Simulation summary

zircon-type ScPO₄ [I4₁/amd, tetragonal], temperature: 300
functional: r2SCAN meta-GGA
lattice thermal conductivity in its best direction at 300 K by the Boltzmann equation in r2SCAN: 22.27 W/(m K)
mean lattice thermal conductivity with one isotope of each element at 300 K by the Boltzmann equation in r2SCAN: 17.06 W/(m K)
share of the heat-carrying phonons' scattering that is by four-phonon collisions at 300 K by the Boltzmann equation in r2SCAN: 6.3 %
free path beyond which half of the heat is carried at 300 K by the Boltzmann equation in r2SCAN: 29.2 nm
lattice thermal conductivity along a at 300 K by the Boltzmann equation in r2SCAN: 14.41 W/(m K)
lattice thermal conductivity along b at 300 K by the Boltzmann equation in r2SCAN: 14.41 W/(m K)

orthorhombic HgAsP [Pna2₁, orthorhombic], temperature: 300
functional: r2SCAN meta-GGA
lattice thermal conductivity in its best direction at 300 K by the Boltzmann equation in r2SCAN: 1.36 W/(m K)
mean lattice thermal conductivity with one isotope of each element at 300 K by the Boltzmann equation in r2SCAN: 1.09 W/(m K)
share of the heat-carrying phonons' scattering that is by four-phonon collisions at 300 K by the Boltzmann equation in r2SCAN: 19.3 %
free path beyond which half of the heat is carried at 300 K by the Boltzmann equation in r2SCAN: 70.2 nm
lattice thermal conductivity along a at 300 K by the Boltzmann equation in r2SCAN: 1.06 W/(m K)
lattice thermal conductivity along b at 300 K by the Boltzmann equation in r2SCAN: 0.85 W/(m K)

trigonal CuSbTe₂ [P3m1, trigonal]
functional: r²SCAN+rVV10
lattice thermal conductivity in its best direction at 300 K by the Boltzmann equation in r2SCAN: 1.54 W/(m K)

zinc-blende ZnO, temperature: 300
functional: r2SCAN meta-GGA
lattice thermal conductivity in its best direction at 300 K by the Boltzmann equation in r2SCAN: 53.18 W/(m K)
mean lattice thermal conductivity with one isotope of each element at 300 K by the Boltzmann equation in r2SCAN: 59.76 W/(m K)
share of the heat-carrying phonons' scattering that is by four-phonon collisions at 300 K by the Boltzmann equation in r2SCAN: 13.5 %
free path beyond which half of the heat is carried at 300 K by the Boltzmann equation in r2SCAN: 122.6 nm
lattice thermal conductivity along a at 300 K by the Boltzmann equation in r2SCAN: 53.18 W/(m K)
lattice thermal conductivity along b at 300 K by the Boltzmann equation in r2SCAN: 53.18 W/(m K)
experiment: ZnO (wurtzite, P63mc): thermal conductivity = 60 W/(m K) (in the basal plane)

LiBe2AlGe4S8Cl8 [C2]
functional: r2SCAN meta-GGA
lattice thermal conductivity in its best direction at 300 K by the Boltzmann equation in r2SCAN: 0.71 W/(m K)

hexagonal KSnSb [P6₃mc, hexagonal], temperature: 300
functional: r2SCAN meta-GGA
lattice thermal conductivity in its best direction at 300 K by the Boltzmann equation in r2SCAN: 1.98 W/(m K)
mean lattice thermal conductivity with one isotope of each element at 300 K by the Boltzmann equation in r2SCAN: 1.63 W/(m K)
share of the heat-carrying phonons' scattering that is by four-phonon collisions at 300 K by the Boltzmann equation in r2SCAN: 17.1 %
free path beyond which half of the heat is carried at 300 K by the Boltzmann equation in r2SCAN: 30.6 nm
lattice thermal conductivity along a at 300 K by the Boltzmann equation in r2SCAN: 1.98 W/(m K)
lattice thermal conductivity along b at 300 K by the Boltzmann equation in r2SCAN: 1.98 W/(m K)

orthorhombic CsBaBi [Pnma, orthorhombic], temperature: 300
functional: r2SCAN meta-GGA
lattice thermal conductivity in its best direction at 300 K by the Boltzmann equation in r2SCAN: 0.82 W/(m K)
mean lattice thermal conductivity with one isotope of each element at 300 K by the Boltzmann equation in r2SCAN: 0.65 W/(m K)
share of the heat-carrying phonons' scattering that is by four-phonon collisions at 300 K by the Boltzmann equation in r2SCAN: 16.1 %
free path beyond which half of the heat is carried at 300 K by the Boltzmann equation in r2SCAN: 16.3 nm
lattice thermal conductivity along a at 300 K by the Boltzmann equation in r2SCAN: 0.49 W/(m K)
lattice thermal conductivity along b at 300 K by the Boltzmann equation in r2SCAN: 0.82 W/(m K)

orthorhombic SrCaZnP₂ [Cmc2₁, orthorhombic]
functional: r2SCAN meta-GGA
lattice thermal conductivity in its best direction at 300 K by the Boltzmann equation in r2SCAN: 4.16 W/(m K)
share of the lattice thermal conductivity in r2SCAN at 300 K that is left in grains of 50 nm: 65 %

monoclinic AlMoO₄ [C2/m, monoclinic], temperature: 300
functional: r2SCAN meta-GGA
lattice thermal conductivity in its best direction at 300 K by the Boltzmann equation in r2SCAN: 36.08 W/(m K)
mean lattice thermal conductivity with one isotope of each element at 300 K by the Boltzmann equation in r2SCAN: 27.56 W/(m K)
share of the heat-carrying phonons' scattering that is by four-phonon collisions at 300 K by the Boltzmann equation in r2SCAN: 2.9 %
free path beyond which half of the heat is carried at 300 K by the Boltzmann equation in r2SCAN: 41.2 nm
lattice thermal conductivity along a at 300 K by the Boltzmann equation in r2SCAN: 21.39 W/(m K)
lattice thermal conductivity along b at 300 K by the Boltzmann equation in r2SCAN: 36.08 W/(m K)

HgCd2ZnSb4 [P21], temperature: 300
functional: r2SCAN meta-GGA
lattice thermal conductivity in its best direction at 300 K by the Boltzmann equation in r2SCAN: 0.34 W/(m K)
mean lattice thermal conductivity with one isotope of each element at 300 K by the Boltzmann equation in r2SCAN: 0.33 W/(m K)
share of the heat-carrying phonons' scattering that is by four-phonon collisions at 300 K by the Boltzmann equation in r2SCAN: 28.3 %
free path beyond which half of the heat is carried at 300 K by the Boltzmann equation in r2SCAN: 11.0 nm
lattice thermal conductivity along a at 300 K by the Boltzmann equation in r2SCAN: 0.34 W/(m K)
lattice thermal conductivity along b at 300 K by the Boltzmann equation in r2SCAN: 0.33 W/(m K)

hexagonal CuAlO₂ [P6₃/mmc, hexagonal]
functional: r2SCAN meta-GGA
lattice thermal conductivity in its best direction at 300 K by the Boltzmann equation in r2SCAN: 86.12 W/(m K)

monoclinic MgZnBr₄ [P2₁/c, monoclinic]
functional: r2SCAN meta-GGA
lattice thermal conductivity in its best direction at 300 K by the Boltzmann equation in r2SCAN: 0.80 W/(m K)

orthorhombic InGa₃N₄ [Pmn2₁, orthorhombic]
functional: r2SCAN meta-GGA
lattice thermal conductivity in its best direction at 300 K by the Boltzmann equation in r2SCAN: 82.39 W/(m K)

monoclinic Rb₂UWSb₂O₁₂ [P2, monoclinic]
functional: r2SCAN meta-GGA
lattice thermal conductivity in its best direction at 300 K by the Boltzmann equation in r2SCAN: 3.24 W/(m K)

Pd3SnO8 [P21/c]
functional: r2SCAN meta-GGA
lattice thermal conductivity in its best direction at 300 K by the Boltzmann equation in r2SCAN: 35.42 W/(m K)

monoclinic SrPb₃Dy₂Ta₂O₁₂ [P2₁, monoclinic], temperature: 300
functional: r2SCAN meta-GGA
lattice thermal conductivity in its best direction at 300 K by the Boltzmann equation in r2SCAN: 1.39 W/(m K)
mean lattice thermal conductivity with one isotope of each element at 300 K by the Boltzmann equation in r2SCAN: 1.27 W/(m K)
share of the heat-carrying phonons' scattering that is by four-phonon collisions at 300 K by the Boltzmann equation in r2SCAN: 13.7 %
free path beyond which half of the heat is carried at 300 K by the Boltzmann equation in r2SCAN: 24.9 nm
lattice thermal conductivity along a at 300 K by the Boltzmann equation in r2SCAN: 1.32 W/(m K)
lattice thermal conductivity along b at 300 K by the Boltzmann equation in r2SCAN: 1.19 W/(m K)

La2Si2As2P3H [P21], temperature: 300
functional: r2SCAN meta-GGA
lattice thermal conductivity in its best direction at 300 K by the Boltzmann equation in r2SCAN: 7.71 W/(m K)
mean lattice thermal conductivity with one isotope of each element at 300 K by the Boltzmann equation in r2SCAN: 5.12 W/(m K)
share of the heat-carrying phonons' scattering that is by four-phonon collisions at 300 K by the Boltzmann equation in r2SCAN: 5.8 %
free path beyond which half of the heat is carried at 300 K by the Boltzmann equation in r2SCAN: 41.7 nm
lattice thermal conductivity along a at 300 K by the Boltzmann equation in r2SCAN: 5.27 W/(m K)
lattice thermal conductivity along b at 300 K by the Boltzmann equation in r2SCAN: 7.71 W/(m K)

rhombohedral Na₂LiTaNb₂O₆ [R3m, rhombohedral], temperature: 300
functional: r2SCAN meta-GGA
lattice thermal conductivity in its best direction at 300 K by the Boltzmann equation in r2SCAN: 27.85 W/(m K)
mean lattice thermal conductivity with one isotope of each element at 300 K by the Boltzmann equation in r2SCAN: 19.37 W/(m K)
share of the heat-carrying phonons' scattering that is by four-phonon collisions at 300 K by the Boltzmann equation in r2SCAN: 16.5 %
free path beyond which half of the heat is carried at 300 K by the Boltzmann equation in r2SCAN: 37.6 nm
lattice thermal conductivity along a at 300 K by the Boltzmann equation in r2SCAN: 27.85 W/(m K)
lattice thermal conductivity along b at 300 K by the Boltzmann equation in r2SCAN: 27.85 W/(m K)

monoclinic Ba₂YAg₅S₆ [C2/m, monoclinic]
functional: r2SCAN meta-GGA
lattice thermal conductivity in its best direction at 300 K by the Boltzmann equation in r2SCAN: 0.79 W/(m K)
mean lattice thermal conductivity with one isotope of each element at 300 K by the Boltzmann equation in r2SCAN: 0.63 W/(m K)
share of the heat-carrying phonons' scattering that is by four-phonon collisions at 300 K by the Boltzmann equation in r2SCAN: 20.1 %
free path beyond which half of the heat is carried at 300 K by the Boltzmann equation in r2SCAN: 4.8 nm
lattice thermal conductivity along a at 300 K by the Boltzmann equation in r2SCAN: 0.56 W/(m K)
lattice thermal conductivity along b at 300 K by the Boltzmann equation in r2SCAN: 0.79 W/(m K)

monoclinic GeSi₈As₇ [P2/m, monoclinic], temperature: 300
functional: r2SCAN meta-GGA
lattice thermal conductivity in its best direction at 300 K by the Boltzmann equation in r2SCAN: 49.24 W/(m K)
mean lattice thermal conductivity with one isotope of each element at 300 K by the Boltzmann equation in r2SCAN: 24.16 W/(m K)
share of the heat-carrying phonons' scattering that is by four-phonon collisions at 300 K by the Boltzmann equation in r2SCAN: 6.1 %
free path beyond which half of the heat is carried at 300 K by the Boltzmann equation in r2SCAN: 228.3 nm
lattice thermal conductivity along a at 300 K by the Boltzmann equation in r2SCAN: 18.34 W/(m K)
lattice thermal conductivity along b at 300 K by the Boltzmann equation in r2SCAN: 49.24 W/(m K)

tetragonal HgZnS₂ [I-42d, tetragonal], temperature: 300
functional: r²SCAN+rVV10
lattice thermal conductivity in its best direction at 300 K by the Boltzmann equation in r2SCAN: 1.15 W/(m K)
mean lattice thermal conductivity with one isotope of each element at 300 K by the Boltzmann equation in r2SCAN: 1.10 W/(m K)
share of the heat-carrying phonons' scattering that is by four-phonon collisions at 300 K by the Boltzmann equation in r2SCAN: 35.5 %
free path beyond which half of the heat is carried at 300 K by the Boltzmann equation in r2SCAN: 9.3 nm
lattice thermal conductivity along a at 300 K by the Boltzmann equation in r2SCAN: 1.06 W/(m K)
lattice thermal conductivity along b at 300 K by the Boltzmann equation in r2SCAN: 1.06 W/(m K)

rhombohedral Mg₄Nb₂WO₁₂ [R-3, rhombohedral], temperature: 300
functional: r2SCAN meta-GGA
lattice thermal conductivity in its best direction at 300 K by the Boltzmann equation in r2SCAN: 5.71 W/(m K)
mean lattice thermal conductivity with one isotope of each element at 300 K by the Boltzmann equation in r2SCAN: 5.65 W/(m K)
share of the heat-carrying phonons' scattering that is by four-phonon collisions at 300 K by the Boltzmann equation in r2SCAN: 4.4 %
free path beyond which half of the heat is carried at 300 K by the Boltzmann equation in r2SCAN: 41.7 nm
lattice thermal conductivity along a at 300 K by the Boltzmann equation in r2SCAN: 5.58 W/(m K)
lattice thermal conductivity along b at 300 K by the Boltzmann equation in r2SCAN: 5.58 W/(m K)

tetragonal ZnBeSe₂ [P-4m2, tetragonal], temperature: 300, grain: 20
functional: r²SCAN+rVV10
lattice thermal conductivity in its best direction at 300 K by the Boltzmann equation in r2SCAN: 25.59 W/(m K)
mean lattice thermal conductivity with one isotope of each element at 300 K by the Boltzmann equation in r2SCAN: 26.07 W/(m K)
share of the heat-carrying phonons' scattering that is by four-phonon collisions at 300 K by the Boltzmann equation in r2SCAN: 10.0 %
free path beyond which half of the heat is carried at 300 K by the Boltzmann equation in r2SCAN: 112.9 nm
lattice thermal conductivity along a at 300 K by the Boltzmann equation in r2SCAN: 25.59 W/(m K)
lattice thermal conductivity along b at 300 K by the Boltzmann equation in r2SCAN: 25.59 W/(m K)

PdF2-type CoF₂, temperature: 300
functional: r2SCAN meta-GGA
remark: without scattering by spins
lattice thermal conductivity in its best direction at 300 K by the Boltzmann equation in r2SCAN: 5.39 W/(m K)
mean lattice thermal conductivity with one isotope of each element at 300 K by the Boltzmann equation in r2SCAN: 5.39 W/(m K)
lattice thermal conductivity along a at 300 K by the Boltzmann equation in r2SCAN: 5.39 W/(m K)
lattice thermal conductivity along b at 300 K by the Boltzmann equation in r2SCAN: 5.39 W/(m K)
lattice thermal conductivity along c at 300 K by the Boltzmann equation in r2SCAN: 5.39 W/(m K)

trigonal ZnGeTeO₆ [P312, trigonal]
functional: r2SCAN meta-GGA
lattice thermal conductivity in its best direction at 300 K by the Boltzmann equation in r2SCAN: 8.81 W/(m K)

rhombohedral Tl₂CuCdScTe₄ [R3m, rhombohedral], temperature: 300
functional: r2SCAN meta-GGA
lattice thermal conductivity in its best direction at 300 K by the Boltzmann equation in r2SCAN: 0.85 W/(m K)
mean lattice thermal conductivity with one isotope of each element at 300 K by the Boltzmann equation in r2SCAN: 0.66 W/(m K)
share of the heat-carrying phonons' scattering that is by four-phonon collisions at 300 K by the Boltzmann equation in r2SCAN: 20.8 %
free path beyond which half of the heat is carried at 300 K by the Boltzmann equation in r2SCAN: 3.9 nm
lattice thermal conductivity along a at 300 K by the Boltzmann equation in r2SCAN: 0.85 W/(m K)
lattice thermal conductivity along b at 300 K by the Boltzmann equation in r2SCAN: 0.85 W/(m K)

MgB2C2 [Cmce]
functional: r2SCAN meta-GGA
lattice thermal conductivity in its best direction at 300 K by the Boltzmann equation in r2SCAN: 34.83 W/(m K)
rise in the lattice thermal conductivity in r2SCAN at 300 K with one isotope of each element: 12.1 %

orthorhombic PtIr₂TeSe₅ [Pnma, orthorhombic], temperature: 300
functional: r2SCAN meta-GGA
lattice thermal conductivity in its best direction at 300 K by the Boltzmann equation in r2SCAN: 30.91 W/(m K)
mean lattice thermal conductivity with one isotope of each element at 300 K by the Boltzmann equation in r2SCAN: 15.17 W/(m K)
share of the heat-carrying phonons' scattering that is by four-phonon collisions at 300 K by the Boltzmann equation in r2SCAN: 3.8 %
free path beyond which half of the heat is carried at 300 K by the Boltzmann equation in r2SCAN: 86.0 nm
lattice thermal conductivity along a at 300 K by the Boltzmann equation in r2SCAN: 7.79 W/(m K)
lattice thermal conductivity along b at 300 K by the Boltzmann equation in r2SCAN: 30.91 W/(m K)

α-PbO2-type GeO₂ [Pbcn, orthorhombic], temperature: 300, grain: 20
functional: r2SCAN meta-GGA
lattice thermal conductivity in its best direction at 300 K by the Boltzmann equation in r2SCAN: 31.29 W/(m K)
mean lattice thermal conductivity with one isotope of each element at 300 K by the Boltzmann equation in r2SCAN: 30.05 W/(m K)
share of the heat-carrying phonons' scattering that is by four-phonon collisions at 300 K by the Boltzmann equation in r2SCAN: 1.8 %
free path beyond which half of the heat is carried at 300 K by the Boltzmann equation in r2SCAN: 77.3 nm
lattice thermal conductivity along a at 300 K by the Boltzmann equation in r2SCAN: 30.31 W/(m K)
lattice thermal conductivity along b at 300 K by the Boltzmann equation in r2SCAN: 25.15 W/(m K)
experiment: GeO2 (P42/mnm): thermal conductivity = 52.9 W/(m K) (film, 1100 nm, along c, 300 K, time-domain thermoreflectance)

KNa3Ca2Si2S8 [P2], temperature: 300
functional: r2SCAN meta-GGA
lattice thermal conductivity in its best direction at 300 K by the Boltzmann equation in r2SCAN: 1.03 W/(m K)
mean lattice thermal conductivity with one isotope of each element at 300 K by the Boltzmann equation in r2SCAN: 0.80 W/(m K)
share of the heat-carrying phonons' scattering that is by four-phonon collisions at 300 K by the Boltzmann equation in r2SCAN: 26.6 %
free path beyond which half of the heat is carried at 300 K by the Boltzmann equation in r2SCAN: 5.7 nm
lattice thermal conductivity along a at 300 K by the Boltzmann equation in r2SCAN: 1.03 W/(m K)
lattice thermal conductivity along b at 300 K by the Boltzmann equation in r2SCAN: 0.48 W/(m K)

tetragonal Cu₂GaAlTe₄ [I-4, tetragonal]
functional: r²SCAN+rVV10
lattice thermal conductivity in its best direction at 300 K by the Boltzmann equation in r2SCAN: 12.19 W/(m K)

cubic PtBe₅ [F-43m, cubic], temperature: 300
functional: r2SCAN meta-GGA
lattice thermal conductivity in its best direction at 300 K by the Boltzmann equation in r2SCAN: 20.34 W/(m K)
mean lattice thermal conductivity with one isotope of each element at 300 K by the Boltzmann equation in r2SCAN: 20.56 W/(m K)
share of the heat-carrying phonons' scattering that is by four-phonon collisions at 300 K by the Boltzmann equation in r2SCAN: 5.6 %
free path beyond which half of the heat is carried at 300 K by the Boltzmann equation in r2SCAN: 70.2 nm
lattice thermal conductivity along a at 300 K by the Boltzmann equation in r2SCAN: 20.34 W/(m K)
lattice thermal conductivity along b at 300 K by the Boltzmann equation in r2SCAN: 20.34 W/(m K)